When the (001) orthorhombic PtSn4 surface in Ccce, No. 68 (film thickness 6.4 Å) is calculated with PBEsol, the work function is 4.18 eV. Experiment gives PtSn4 (orthorhombic PtSn4, Ccce) a work function of 4.7 eV (film, (010) face, photoemission secondary electron cut-off). When the (11-20) rhombohedral TlIn surface in R-3m, No. 166 (film thickness 5.2 Å) is calculated with revPBE, the work function is 3.43 eV. We ran LDA on the (110) tetragonal niobium phosphide surface in I4_1md, No. 109 (film thickness 8.2 Å) and found that its work function is 4.22 eV. When the (010) orthorhombic VNbS4 surface in Cmmm, No. 65 (film thickness 4.1 Å) is calculated with PBEsol, the work function is 5.45 eV. When the (100) monoclinic ordered Ge0.25Si0.75 surface in C2, No. 5 (13.5 Å layer with hydrogen surface passivation) is calculated with PBE, the work function is 4.19 eV. When a (100) film of TiGa3 (about 8 Å thick, with Al for the outermost Ga) is calculated with PBEsol, the work function is 4.44 eV. We ran LDA on a sheet of 1T-PtSSe (3-layer) (remark: doubtful) and found that its work function is 5.73 eV. When the (100) orthorhombic Ni2GaAs surface in Pmn2_1, No. 31 (film thickness 10.4 Å) is calculated with PBE, the work function is 4.64 eV. When the (10-10) trigonal Ti2NbAl3 surface in P-3m1, No. 164 (film thickness 11.7 Å) is calculated with PBE, the work function is 4.02 eV. When the (0001) surface of AuAg3 in P63/mmc (7.1 Å film) is calculated with PBEsol, the work function is 4.86 eV. When a sheet of cupric oxide is calculated with PBEsol, the work function is 4.93 eV. When a (10-10) film of K2RhF6 (about 10 Å thick) is calculated with AM05, the work function is 5.06 eV. We ran PBE on the (100) monoclinic CoPtGeSi surface in P2_1, No. 4 (film thickness 14.4 Å) and found that its work function is 4.66 eV. We ran LDA on the (11-20) α-bismuth surface (film thickness 13.7 Å) and found that its work function is 4.31 eV. In the lab, Bi (rhombohedral, R-3m) shows a work function of 4.34 eV. We ran PBE on the (110) alpha-tin surface (18.8 Å layer with hydrogen surface passivation) (remark: doubtful) and found that its work function is 4.51 eV. We ran PBEsol on the (110) orthorhombic RuCo3Ni2 surface in Pmmm, No. 47 (film thickness 6.1 Å) and found that its work function is 5.19 eV.